We ran DFT (PBEsol) on a two-dimensional crystal of CoF₂ (cobalt(II) fluoride) (remark: doubtful) and found that its lattice constant a is 3.092 Å.
Experiment gives Li3N (P63/mmc) a = 3.552, c = 6.311 Å (β). Experiment gives Li3N (P6/mmm) a density of 1.3 g/cm³. We ran DFT (PBEsol) on beta-lithium nitride and found that its lattice constant a is 3.524 Å, its lattice constant c is 6.270 Å, its density is 1.716 g/cm³ and its mean distance to the nearest neighbour is 2.042 Å.
When WMo₃S₅Se₃ (space group Cm, No. 8) (biaxially strained by -0.75% in the (100) plane) is calculated with PBE+D3(BJ), the lattice constant a is 25.37 Å, the lattice constant b is 3.174 Å, the lattice constant c is 5.494 Å, the density is 6.682 g/cm³, the mean distance to the nearest neighbour is 2.427 Å and the shortest distance from S to its first shell of neighbours is 2.393 Å.
We ran DFT (PBE) on Tm₃Ni₆Sn₅ (space group Immm, No. 71) and found that its lattice constant a is 4.382 Å, its lattice constant b is 9.534 Å and its lattice constant c is 12.15 Å.
When CaAl2 (Fd-3m) is measured, a = 8.04 Å (C15 (Cu2Mg type), diffraction) and the density is 2.405 g/cm³ (X-ray density). We ran DFT (PBEsol) on C15 CaAl₂ (space group Fd-3m, No. 227) and found that its lattice constant a is 7.943 Å, its density is 2.493 g/cm³, its mean distance to the nearest neighbour is 2.970 Å, its shortest distance from Ca to its first shell of neighbours is 3.293 Å and its longest distance from Ca to its first shell of neighbours is 3.440 Å.
We ran PBE+D3(BJ) on In4Se3S (space group R3m) and found that its lattice constant a is 4.023 Å, its lattice constant c is 48.86 Å, its density is 5.297 g/cm³, its mean distance to the nearest neighbour is 2.634 Å, its shortest distance from In to its first shell of neighbours is 2.569 Å and its longest distance from In to its first shell of neighbours is 2.800 Å.
We ran PBE+U on NaCr4Co3O12 (space group Im-3) and found that its lattice constant a is 7.364 Å.
We ran DFT (PBE) on ordered W₀.₅Mo₀.₅O₃ (space group Cmm2, No. 35) (uniaxial strain ∥ [010]: +0.5%) and found that its lattice constant a is 10.80 Å, its lattice constant b is 10.88 Å, its lattice constant c is 3.929 Å, its density is 5.404 g/cm³, its mean distance to the nearest neighbour is 1.785 Å and its shortest distance from Mo to its first shell of neighbours is 1.739 Å.
As measured, CuInS2 (chalcopyrite, I-42d) has a density of 4.75 g/cm³. When CuInS₂ (copper indium sulfide) (space group C2/m, No. 12) is calculated with DFT (PBE), the lattice constant a is 6.630 Å, the lattice constant b is 3.663 Å, the lattice constant c is 6.529 Å, the density is 5.506 g/cm³, the mean distance to the nearest neighbour is 2.517 Å and the β of the conventional cell is 112.7 °.
We ran DFT (PBE) on Y₃Sc₂InN₆ (space group P3m1, No. 156) and found that its lattice constant a is 3.370 Å, its lattice constant c is 16.32 Å, its density is 5.748 g/cm³, its mean distance to the nearest neighbour is 2.356 Å, its shortest distance from Y to its first shell of neighbours is 2.387 Å and its longest distance from Y to its first shell of neighbours is 2.429 Å.
When SnGeSi₂O₈ (space group Imm2, No. 44) (uniaxial strain ∥ [010]: +1%) is calculated with r2SCAN meta-GGA, the lattice constant a is 6.152 Å, the lattice constant b is 6.370 Å, the lattice constant c is 5.725 Å, the density is 5.558 g/cm³, the mean distance to the nearest neighbour is 1.802 Å and the shortest distance from Ge to its first shell of neighbours is 1.878 Å.
We ran DFT (PBE) on MoRe₃S₄Te₄ (space group R3m, No. 160) and found that its lattice constant a is 7.171 Å, its lattice constant c is 17.91 Å, its density is 8.079 g/cm³, its mean distance to the nearest neighbour is 2.508 Å, its shortest distance from S to its first shell of neighbours is 2.347 Å and its longest distance from S to its first shell of neighbours is 2.353 Å.
We ran PBE+D3(BJ) on HgSiN₂ (space group P-6m2, No. 187) and found that its lattice constant a is 3.425 Å, its lattice constant c is 5.724 Å, its density is 7.329 g/cm³ and its mean distance to the nearest neighbour is 1.978 Å.
As measured, VO2 (P21/c) has a density of 4.65 g/cm³. We ran DFT (PBE) on VO₂ (vanadium dioxide) (space group Pmc2₁, No. 26) (remark: not the ground state) and found that its lattice constant a is 2.987 Å, its lattice constant b is 4.722 Å, its lattice constant c is 9.334 Å, its density is 4.185 g/cm³, its mean distance to the nearest neighbour is 1.831 Å and its shortest distance from V to its first shell of neighbours is 1.787 Å.
We ran DFT (PBEsol) on In2GaAl2P5 (space group Cm) and found that its lattice constant a is 13.18 Å, its lattice constant b is 3.972 Å, its lattice constant c is 9.747 Å, its density is 3.799 g/cm³, its mean distance to the nearest neighbour is 2.397 Å and its β of the conventional cell is 119.5 °.
Experimentally, V2PO5 (C2/c) has a = 7.57, b = 7.57, c = 7.232 Å (single crystal, 300 K, single-crystal neutron diffraction, on the paper's own axes). We ran PBE+U on V₂PO₅ (space group C2/c, No. 15) and found that its lattice constant a is 7.742 Å, its lattice constant b is 7.744 Å, its lattice constant c is 7.379 Å and its β of the conventional cell is 121.4 °.
We ran DFT (PBEsol) on Fe3Co2Ni (space group P4/mmm) and found that its lattice constant a is 2.849 Å, its lattice constant c is 8.200 Å, its density is 8.584 g/cm³ and its mean distance to the nearest neighbour is 2.430 Å.
When AgBiO₂ (space group R-3m, No. 166) is calculated with DFT (PBEsol), the lattice constant a is 3.644 Å, the lattice constant c is 18.92 Å, the density is 7.987 g/cm³ and the mean distance to the nearest neighbour is 2.122 Å.
We ran r2SCAN meta-GGA on InGaPAs (space group R3m, No. 160) and found that its lattice constant a is 4.087 Å, its lattice constant c is 40.26 Å, its density is 4.968 g/cm³, its mean distance to the nearest neighbour is 2.483 Å, its shortest distance from Ga to its first shell of neighbours is 2.442 Å and its longest distance from Ga to its first shell of neighbours is 2.487 Å.
When Hg₆ZnS₇ (space group I-4m2, No. 119) (at 0.5 gigapascals) is calculated with DFT-LDA, the lattice constant a is 4.046 Å, the lattice constant c is 40.54 Å, the density is 7.476 g/cm³, the mean distance to the nearest neighbour is 2.476 Å, the shortest distance from Zn to its first shell of neighbours is 2.334 Å and the longest distance from Zn to its first shell of neighbours is 2.334 Å.
In experiments on unstrained CuAlSe2 (chalcopyrite, I-42d), the density is 4.7 g/cm³. When CuAlSe2 (space group Amm2) (-1% biaxial strain in the (001) plane) is calculated with rev-vdW-DF2, the lattice constant a is 3.519 Å, the lattice constant b is 3.495 Å, the lattice constant c is 13.05 Å, the density is 5.141 g/cm³, the mean distance to the nearest neighbour is 2.489 Å and the shortest distance from Al to its first shell of neighbours is 2.422 Å.
We ran r2SCAN meta-GGA on ordered Ge₀.₅Si₂.₅N₄ (space group Pm, No. 6) (biaxially strained by -3% in the (010) plane) and found that its lattice constant a is 7.433 Å, its lattice constant b is 2.975 Å, its lattice constant c is 7.452 Å, its density is 3.775 g/cm³, its mean distance to the nearest neighbour is 1.706 Å and its shortest distance from Si to its first shell of neighbours is 1.684 Å.
We ran PBE+D3(BJ) on As₂AlB₃N₆ (space group P3m1, No. 156) (at 8 gigapascals) and found that its lattice constant a is 2.636 Å, its lattice constant c is 19.06 Å, its density is 4.245 g/cm³, its mean distance to the nearest neighbour is 1.710 Å, its shortest distance from As to its first shell of neighbours is 1.852 Å and its longest distance from As to its first shell of neighbours is 2.016 Å.
As measured, SnSe (orthorhombic, Pnma) has a density of 6.18 g/cm³. When beta-tin selenide is calculated with rev-vdW-DF2, the lattice constant a is 4.261 Å, the lattice constant b is 11.78 Å, the lattice constant c is 4.279 Å, the density is 6.116 g/cm³, the mean distance to the nearest neighbour is 2.742 Å and the shortest distance from Sn to its first shell of neighbours is 2.742 Å.
As measured, PbF2 (phase not stated) at ambient pressure has a density of 8.44 g/cm³ (298 K). When PbF₂ (lead fluoride) (space group P4₂/mnm, No. 136) (at 2.5 gigapascals) is calculated with DFT (PBEsol), the lattice constant a is 5.472 Å, the lattice constant c is 3.885 Å, the density is 7.002 g/cm³, the mean distance to the nearest neighbour is 2.392 Å and the mean distance from the Pb site to its 6 nearest neighbours is 2.424 Å.
We ran r²SCAN+rVV10 on Ge2SiC (space group R3m) and found that its lattice constant a is 3.148 Å, its lattice constant c is 27.49 Å, its density is 3.913 g/cm³ and its mean distance to the nearest neighbour is 2.255 Å.
We ran DFT (PBEsol) on ordered InP₀.₂₅Sb₀.₇₅ (space group P-4m2, No. 115) and found that its lattice constant a is 4.503 Å, its lattice constant c is 12.70 Å, its density is 5.519 g/cm³ and its mean distance to the nearest neighbour is 2.734 Å.
In experiments on unstrained Ca2SiO4 (I4/mmm), a = 3.564, c = 11.66 Å (powder). In experiments on unstrained Ca2SiO4 (phase not stated), the density is 3.27 g/cm³. We ran DFT (PBEsol) on K2NiF4-type dicalcium silicate (biaxially strained by -1% in the (110) plane) and found that its lattice constant a is 3.560 Å, its lattice constant c is 11.49 Å, its density is 3.929 g/cm³, its mean distance to the nearest neighbour is 1.923 Å, its shortest distance from Ca to its first shell of neighbours is 2.261 Å and its longest distance from Ca to its first shell of neighbours is 2.539 Å.
We ran DFT (PBE) on Sc₂InN₃ (space group Immm, No. 71) and found that its lattice constant a is 3.253 Å, its lattice constant b is 4.588 Å, its lattice constant c is 9.687 Å, its density is 5.667 g/cm³ and its mean distance to the nearest neighbour is 2.248 Å.
When Ge2Mn2O5 (space group P-3m1) is calculated with rev-vdW-DF2, the lattice constant a is 2.869 Å, the lattice constant c is 14.81 Å, the density is 5.271 g/cm³ and the mean distance to the nearest neighbour is 2.040 Å.
We ran DFT (PBE) on Co₇Zn₃Ga₄ (space group R3, No. 146) and found that its lattice constant a is 10.94 Å and its lattice constant c is 5.023 Å.
We ran DFT (PBE) on příbramite (CuSbSe2) (space group Pnma) (-2.4% biaxial strain in the (010) plane) and found that its lattice constant a is 6.310 Å, its lattice constant b is 4.121 Å, its lattice constant c is 14.66 Å, its density is 5.981 g/cm³, its mean distance to the nearest neighbour is 2.463 Å and its shortest distance from Se to its first shell of neighbours is 2.397 Å.